First-principles data

C4N4O4Ge (space group No. 14), using the C4N4O4Si cell parameters
functional: optB88-vdW
calculated smallest direct gap: 5.256 eV

La2Ni3ZnSb4 (space group P-4m2), -0.5% uniaxial strain along [110]
functional: HSE06 hybrid DFT
calculated band gap: 0.00 eV

V2CrRuN4 (space group No. 156)
functional: PET-OMAD-S (machine-learned potential)
volume: 8.5 Å³ per atom

NaLiZnS2 (space group No. 156)
functional: PET-OMat-S (machine-learned potential)
volume: 18.7 Å³ per atom

Ti4Mo3 (space group No. 139)
functional: PET-OMat-S (machine-learned potential)
formation energy: -0.06 eV per atom

Cu2SiSe3 (space group No. 9), +2.25% (010) biaxial strain
functional: GGA-PBEsol
volume: 21.0 Å³ per atom

TlSe-type InGaSe2 (space group I4/mcm), started as I4cm
functional: HSE06 hybrid DFT
remark: doubtful: it includes the strain energy of another functional's geometry
energy relative to the I4/mcm structure: -33.55 meV/atom

Pd2CoSn4 (space group C2/m), +1.5% biaxial strain in the (001) plane
functional: r2SCAN meta-GGA
longest distance from Pd to its first shell of neighbours: 3.410 Å
strain normal to the (001) plane: -1.848 %

TaNb3As2N2 (space group No. 8)
functional: r2SCAN meta-GGA
density: 9.401 g/cm³
mean distance to the nearest neighbour: 2.346 Å
lattice constant a: 11.41 Å
lattice constant b: 3.123 Å
lattice constant c: 6.563 Å
β of the conventional cell: 105.5 °

C20H10N4S2 (space group No. 2), P = 1 GPa
functional: r2SCAN+D3(BJ)
longest distance from H to its first shell of neighbours: 1.081 Å
change in volume: -6.064 %

imiterite (Ag2HgS2)
functional: HSE06 hybrid DFT
calculated band gap: 1.47 eV

Sb4SSeTe4 (space group Cm)
functional: DFT-LDA
mean electron effective mass: 0.17 electron masses

Mo2STe3 (space group No. 156), P3m1 chemical order, 18% hetero-pairs
functional: MS1
remark: doubtful: it includes the strain energy of another functional's geometry
formation energy: -0.37 eV per atom

Ag2PbSiO4 (space group P-6m2)
functional: GGA-PBEsol
calculated smallest direct gap: 1.480 eV

TiAlRu (space group Pmma)
functional: r2SCAN meta-GGA
lattice constant a: 12.19 Å
lattice constant b: 3.853 Å
lattice constant c: 7.667 Å
density: 6.487 g/cm³
mean distance to the nearest neighbour: 2.596 Å

YAgCuPb (space group F-43m)
functional: rSCAN
formation energy: -0.24 eV per atom

CS2 (space group R-3m)
functional: HSE06+D3
elastic constant C13: 0.01 GPa
elastic constant C33: 20.10 GPa
elastic constant C44: 0.62 GPa
Poisson's ratio (Hill average): 0.341

SrCaY4O8 (space group F-43m), -0.8% biaxial strain in the (001) plane
functional: HSE06+BSE
refractive index at 589 nm with excitons: 1.986

Ag2ZnSiSSe3 (space group Cm), Cm order with 50% unlike pairs
functional: HSE06 hybrid DFT
energy relative to the Cm order with 67% unlike pairs: -20.54 meV/atom

Li4In2Al2Se3S5 (space group No. 1)
functional: r2SCAN meta-GGA
remark: doubtful
hole mass (harmonic mean over directions): 0.744 m_e

Ni9ZnSb2 (space group No. 123)
functional: SevenNet-0 (machine-learned potential)
lowest optical phonon at the zone centre (negative if imaginary): 68.90 cm⁻¹

C10H7Sb3 (space group No. 2)
functional: r2SCAN+rVV10
calculated smallest direct gap: 0.743 eV

methane (space group No. 217), P = 0.5 GPa
functional: r2SCANh
calculated smallest direct gap: 9.395 eV

USbSe (space group P4/nmm)
functional: GGA-PBEsol
net magnetic moment: 0.87 μB per atom
observed: saturation moment per atom 0.56 μB (5 K, spontaneous moment from easy-axis magnetisation)

K2AgCuTe2 (space group No. 187)
functional: AM05
elastic constant C13: 11.74 GPa
elastic constant C33: 30.03 GPa
elastic constant C44: 13.25 GPa
Poisson's ratio (Hill average): 0.253
longitudinal speed of sound in a polycrystal: 3.464 km/s
transverse speed of sound in a polycrystal: 1.993 km/s

CoPd5 (space group No. 65), P = 7.5 GPa
functional: MEAM (force field)
volume: 13.6 Å³ per atom

C12H8N2O4 (space group P-1), at 2 GPa
functional: rVV10
mean electron effective mass: 0.90 electron masses

SnZnSe2 (space group No. 156)
functional: PET-OMAD-S+D3(BJ) (machine-learned potential)
bulk modulus: 34 GPa

ScInS3 (space group No. 10)
functional: GGA-PBEsol
hole mass (harmonic mean over directions): 0.898 m_e

V4IrNi3 (space group No. 166)
functional: GGA-PBEsol
formation energy: -0.13 eV per atom

bismuth sodium titanate (space group No. 15)
functional: HISS
elastic Debye temperature: 290.9 K

Cu5AgP (space group No. 123)
functional: r2SCAN meta-GGA
volume: 13.2 Å³ per atom